First-principles data

ordered Sn$_{0.375}$Si$_{0.625}$ (R3m, rhombohedral), +0.8% biaxial strain in the (0001) plane by DFT-LDA -> lattice parameter along the a axis 4.149 Å, lattice parameter c 40.16 Å, crystal density 4.131 g/cm3, mean nearest-neighbour (NN) spacing 2.436 Å, minimum first-shell distance around Si 2.329 Å, maximum first-shell Si–neighbour separation r$_{max}$ 2.586 Å
Ge4SSe2Te (Pm), +3% uniaxial strain along [001] by rev-vdW-DF2 -> lattice parameter along the a axis 4.392 Å, lattice constant b 3.935 Å, lattice parameter c 11.40 Å, crystal density 5.126 g/cm3, mean nearest-neighbour (NN) spacing 2.561 Å, minimum first-shell distance around S 2.411 Å
SiO2 (C2/c) by GGA-PBE -> lattice parameter along the a axis 8.961 Å, lattice constant b 5.019 Å, lattice parameter c 8.948 Å, crystal density 2.135 g/cm3, mean nearest-neighbour (NN) spacing 1.620 Å, cell angle beta (conventional cell) 111.7 ° [experiment: SiO2 (phase not stated): density = 2.65 g/cm³ (crystalline)]
Tl4HgVO5 (Cmcm) by PBE+U -> lattice parameter along the a axis 10.21 Å, lattice constant b 7.371 Å, lattice parameter c 11.38 Å
In$_2$GaAlN$_4$ (P3m1, trigonal), +2.4% uniaxial strain along [0001] by GGA-PBEsol -> lattice parameter along the a axis 3.314 Å, lattice parameter c 11.20 Å, crystal density 5.959 g/cm3, mean nearest-neighbour (NN) spacing 2.003 Å, minimum first-shell distance around N 1.907 Å, maximum first-shell N–neighbour separation r$_{max}$ 2.212 Å
trigonal tellurium (P3$_1$21, trigonal), -1.5% uniaxial strain along [11-20] by PBE+D3(BJ) -> lattice parameter along the a axis 4.294 Å, lattice parameter c 5.984 Å, crystal density 6.716 g/cm3, mean nearest-neighbour (NN) spacing 2.937 Å, minimum first-shell distance around Te 2.936 Å, maximum first-shell Te–neighbour separation r$_{max}$ 2.940 Å [experiment: unstrained Te (P3121): a = 4.45, c = 5.93 Å (298 K); unstrained Te (hexagonal-rhombohedral, metallic, P3121): density = 6.24 g/cm³]
SnTe, sheet by GGA-PBEsol -> lattice parameter along the a axis 4.476 Å, mean nearest-neighbour (NN) spacing 2.885 Å, separation of the outermost nuclei along the surface normal 3.135 Å, minimum first-shell distance around Sn 2.885 Å, maximum first-shell Sn–neighbour separation r$_{max}$ 3.175 Å
TiPtSiGe (Pmc21), +1.5% biaxial strain in the (001) plane by r2SCAN meta-GGA -> lattice parameter along the a axis 3.429 Å, lattice constant b 6.573 Å, lattice parameter c 5.791 Å, crystal density 8.746 g/cm3, mean nearest-neighbour (NN) spacing 2.502 Å, minimum first-shell distance around Pt 2.418 Å
LuBiAl2O6 (R3), -1.2% biaxial strain in the (0001) plane by GGA-PBE -> lattice parameter along the a axis 5.278 Å, lattice parameter c 13.30 Å, crystal density 8.293 g/cm3, mean nearest-neighbour (NN) spacing 1.972 Å, minimum first-shell distance around Al 1.877 Å, maximum first-shell Al–neighbour separation r$_{max}$ 1.970 Å
SrPbTi$_2$O$_6$ (Pmm2, orthorhombic), +2.4% uniaxial strain along [010] by GGA-PBE -> lattice parameter along the a axis 3.830 Å, lattice constant b 7.863 Å, lattice parameter c 4.515 Å, crystal density 5.942 g/cm3, mean nearest-neighbour (NN) spacing 2.005 Å, minimum first-shell distance around Ti 1.762 Å
Ni$_3$Cu$_3$Sn$_2$ (Pmm2, orthorhombic), +2.4% uniaxial strain along [001] by GGA-PBE -> lattice parameter along the a axis 4.319 Å, lattice constant b 5.371 Å, lattice parameter c 4.754 Å, crystal density 9.096 g/cm3, mean nearest-neighbour (NN) spacing 2.621 Å, minimum first-shell distance around Ni 2.582 Å
NbNiC (Pmma) by GGA-PBE -> lattice parameter along the a axis 9.797 Å, lattice constant b 3.102 Å, lattice parameter c 6.456 Å
FePtSb (P-62m, hexagonal) by GGA-PBE -> lattice parameter along the a axis 7.655 Å, lattice parameter c 3.028 Å, crystal density 12.08 g/cm3, mean nearest-neighbour (NN) spacing 2.690 Å, minimum first-shell distance around Sb 2.650 Å, maximum first-shell Sb–neighbour separation r$_{max}$ 3.028 Å
ordered Ta$_{0.25}$Nb$_{0.75}$P (Pm, monoclinic), +1% uniaxial strain along [001] by GGA-PBE -> lattice parameter along the a axis 6.372 Å, lattice constant b 3.321 Å, lattice parameter c 6.654 Å, crystal density 7.012 g/cm3, mean nearest-neighbour (NN) spacing 2.454 Å, minimum first-shell distance around Ta 2.405 Å
magnesium tin nitride (MgSnN$_2$) (R3m, rhombohedral), +3% uniaxial strain along [0001] by GGA-PBE -> lattice parameter along the a axis 3.422 Å, lattice parameter c 17.48 Å, crystal density 4.804 g/cm3, mean nearest-neighbour (NN) spacing 2.075 Å, minimum first-shell distance around Sn 2.022 Å, maximum first-shell Sn–neighbour separation r$_{max}$ 2.168 Å
WC-type niobium nitride (P-6m2, hexagonal) by GGA-PBE -> lattice parameter along the a axis 2.960 Å, lattice parameter c 2.881 Å, crystal density 8.123 g/cm3, mean nearest-neighbour (NN) spacing 2.235 Å, minimum first-shell distance around Nb 2.235 Å, maximum first-shell Nb–neighbour separation r$_{max}$ 2.235 Å [experiment: a = 2.94, c = 2.79 Å (diffraction); NbN (hexagonal): density = 8.43 g/cm³]
In$_3$P$_2$As (P3m1, trigonal), -1% biaxial strain in the (0001) plane by DFT-LDA -> lattice parameter along the a axis 4.112 Å, lattice parameter c 20.62 Å, crystal density 5.294 g/cm3, mean nearest-neighbour (NN) spacing 2.531 Å, minimum first-shell distance around In 2.520 Å, maximum first-shell In–neighbour separation r$_{max}$ 2.605 Å
SnSi$_5$C$_6$ (P3m1, trigonal) by GGA-PBE -> lattice parameter along the a axis 3.179 Å, lattice parameter c 15.66 Å, crystal density 4.012 g/cm3, mean nearest-neighbour (NN) spacing 1.904 Å
WReSe$_4$ (P-6m2, hexagonal) by PBE+D3(BJ) -> lattice parameter along the a axis 3.278 Å, lattice parameter c 12.67 Å, crystal density 9.666 g/cm3, mean nearest-neighbour (NN) spacing 2.530 Å
AlW$_2$Mo$_3$ (Pm, monoclinic) by r2SCAN meta-GGA -> lattice parameter along the a axis 2.735 Å, lattice constant b 4.448 Å, lattice parameter c 7.704 Å, crystal density 12.10 g/cm3, mean nearest-neighbour (NN) spacing 2.698 Å, cell angle beta (conventional cell) 90.59 °
Cr$_2$MnP$_3$ (Pm, monoclinic) by GGA-PBE -> lattice parameter along the a axis 5.314 Å, lattice constant b 3.077 Å, lattice parameter c 17.89 Å, cell angle beta (conventional cell) 90.00 °
Cd$_2$Si$_2$P$_3$I$_3$ (Cm, monoclinic), at 1 GPa by rev-vdW-DF2 -> lattice parameter along the a axis 20.90 Å, lattice constant b 3.714 Å, lattice parameter c 6.486 Å, crystal density 5.198 g/cm3, mean nearest-neighbour (NN) spacing 2.588 Å, minimum first-shell distance around Si 2.349 Å
NiCu3 (Pmmm), -2.4% biaxial strain in the (001) plane by GGA-PBE -> lattice parameter along the a axis 2.489 Å, lattice constant b 3.491 Å, lattice parameter c 5.237 Å, crystal density 9.098 g/cm3, mean nearest-neighbour (NN) spacing 2.489 Å, minimum first-shell distance around Cu 2.489 Å
Na3ScCl6 (P21/c), -0.8% biaxial strain in the (001) plane by GGA-PBE -> lattice parameter along the a axis 6.731 Å, lattice constant b 7.149 Å, lattice parameter c 12.19 Å, crystal density 2.223 g/cm3, mean nearest-neighbour (NN) spacing 2.593 Å, minimum first-shell distance around Cl 2.485 Å